rhombohedral MgVBr6 (No. 148) (+3% biaxial strain in the (0001) plane, other dimensions held) was studied in HSEsol, where its net magnetic moment μ equals 0.1 μB/atom.

Within r2SCAN+D3(BJ), monoclinic Zr5S4Se6 (No. 12) is found to have an average Zr-site bond length (6 nearest neighbors) of 2.639 angstrom.

Within optB88-vdW, tetragonal MgPbHg2Te4 (No. 121) is found to have a heat of formation of -0.3 eV per atom.

orthorhombic FeAl (No. 62) was studied in PBEsol+SOC, where its mean density of states in a window of roughly ±0.2 eV centred on EF equals 0.752 states/eV per atom, its largest atomic spin magnetic moment equals 1.876 μB and its magnitude of the largest atomic orbital magnetic moment equals 0.062 μB. In the lab, FeAl (Pm-3m) shows an ordered moment of 0 μB (for Fe).

Within HSE06+D3, tetragonal CS2 (No. 136) (at 0.5 GPa) is found to have an a of 5.218 angstrom, a cell parameter along the c axis of 6.086 angstrom, a theoretical density of 1.526 g/cm3, an average nearest-neighbor distance of 1.540 angstrom, a shortest center-to-vertex distance in the C coordination polyhedron of 1.540 angstrom and a d_max from C to its first coordination shell of 1.540 angstrom. In the lab, CS2 (Cmce) at ambient pressure shows a density of 1.554 g/cm³.

Within WC, hexagonal TaRuGe (No. 187) is found to have a minimum optical phonon frequency ω_min at the Γ point (imaginary modes negative) of 114.4 cm-1.

monoclinic NiAgCu2 (No. 10) (+1% biaxial strain in the (100) plane) was studied in LDA, where its volume per atom equals 12 Å^3/atom.

Within r2SCAN, Ba2CoAgN (P4/mmm) is found to have a volume per atom of 24 Å^3/atom.